{"formula": "Sr₂ScNbO₆", "sg": "Pmm2, No. 25", "xc": "PBEsol", "remark": "without LO-TO splitting", "highest optical phonon frequency at Γ [cm^-1]": 783}
{"formula": "HfTiGe₂Si₂", "sg": "F222, No. 22", "xc": "PET-OMAD-S (machine-learned potential)", "remark": "without LO-TO splitting", "highest optical phonon frequency at Γ [cm^-1]": 328}
{"formula": "MoS₂", "case": "atomically thin sheet, +3.6% in-plane biaxial strain", "xc": "LDA", "remark": "without LO-TO splitting", "highest optical phonon frequency at Γ [cm^-1]": 460}
{"formula": "Fe2IrNi", "sg": "P4/mmm", "xc": "PET-OMat-S (machine-learned potential)", "remark": "without LO-TO splitting", "highest optical phonon frequency at Γ [cm^-1]": 249}
{"formula": "Cd3ZnSeTe3", "sg": "R3m", "xc": "PBEsol", "remark": "without LO-TO splitting", "highest optical phonon frequency at Γ [cm^-1]": 191}
{"formula": "B2 PtAl", "sg": "Pm-3m", "xc": "PBEsol", "remark": "without LO-TO splitting", "highest optical phonon frequency at Γ [cm^-1]": 226}
{"formula": "CaTiO₃", "sg": "Pm-3m, No. 221", "case": "at the lattice parameters of SrTiO₃", "xc": "PBEsol", "remark": "without LO-TO splitting", "highest optical phonon frequency at Γ [cm^-1]": 538}
{"formula": "GaSc3N4", "sg": "Pmmm", "xc": "PET-OMat-S (machine-learned potential)", "remark": "without LO-TO splitting", "highest optical phonon frequency at Γ [cm^-1]": 634}
{"formula": "B2 RuHf", "sg": "Pm-3m", "xc": "rev-vdW-DF2", "remark": "without LO-TO splitting", "highest optical phonon frequency at Γ [cm^-1]": 161}
{"formula": "ZrNb₂MoN₄", "sg": "P3m1, No. 156", "xc": "PET-OMat-S (machine-learned potential)", "remark": "without LO-TO splitting", "highest optical phonon frequency at Γ [cm^-1]": 523}
{"formula": "Ba3CdP2O", "sg": "P4/mmm", "xc": "PBE", "remark": "without LO-TO splitting", "highest optical phonon frequency at Γ [cm^-1]": 353}
{"formula": "RbInClBr", "sg": "P4mm, No. 99", "xc": "PBEsol", "remark": "without LO-TO splitting", "highest optical phonon frequency at Γ [cm^-1]": 133}
{"formula": "Mn₆AuAlC₂", "sg": "P4/mmm, No. 123", "xc": "MACE-MPA-0 (machine-learned potential)", "remark": "without LO-TO splitting", "highest optical phonon frequency at Γ [cm^-1]": 604}
{"formula": "SiGeP2O", "sg": "P21", "xc": "SevenNet-l3i5 (machine-learned potential)", "remark": "without LO-TO splitting", "highest optical phonon frequency at Γ [cm^-1]": 751}
{"formula": "half-Heusler ScNiBi", "xc": "r2SCAN", "remark": "without LO-TO splitting", "highest optical phonon frequency at Γ [cm^-1]": 221}
{"formula": "HfTi3S8", "sg": "Cm", "xc": "SevenNet-l3i5 (machine-learned potential)", "remark": "without LO-TO splitting", "highest optical phonon frequency at Γ [cm^-1]": 428}
{"formula": "CuInS2", "sg": "P63/mmc", "xc": "r2SCAN+D4", "remark": "without LO-TO splitting", "highest optical phonon frequency at Γ [cm^-1]": 449, "expt.": "CuInS2 (I-42d): highest zone-centre phonon 328 cm⁻¹ (infrared spectroscopy)"}
{"formula": "Ge3Se2S4", "sg": "P-1", "xc": "PET-OMAD-S+D3(BJ) (machine-learned potential)", "remark": "without LO-TO splitting", "highest optical phonon frequency at Γ [cm^-1]": 368}
{"formula": "Pt₂GeSi", "sg": "Pmc2₁, No. 26", "xc": "PET-OMat-S (machine-learned potential)", "remark": "without LO-TO splitting", "highest optical phonon frequency at Γ [cm^-1]": 370}
{"formula": "AuAg9In2", "sg": "Cmmm", "xc": "PET-MAD-S 1.6 (machine-learned potential)", "remark": "without LO-TO splitting", "highest optical phonon frequency at Γ [cm^-1]": 150}
{"formula": "Os", "sg": "P6₃/mmc, No. 194", "case": "ε_biax = +3% in the (11-20) plane, all other strains zero", "xc": "LDA", "remark": "without LO-TO splitting", "highest optical phonon frequency at Γ [cm^-1]": 175}
{"formula": "Al₃P₂As", "sg": "Imm2, No. 44", "xc": "PET-MAD-S 1.6 (machine-learned potential)", "remark": "without LO-TO splitting", "highest optical phonon frequency at Γ [cm^-1]": 430}
{"formula": "Rb2CaSnIBr5", "sg": "Pmmm", "xc": "PET-OMat-S+D3(BJ) (machine-learned potential)", "remark": "without LO-TO splitting", "highest optical phonon frequency at Γ [cm^-1]": 219}
{"formula": "hcp Ag", "xc": "PBEsol", "remark": "without LO-TO splitting", "highest optical phonon frequency at Γ [cm^-1]": 174}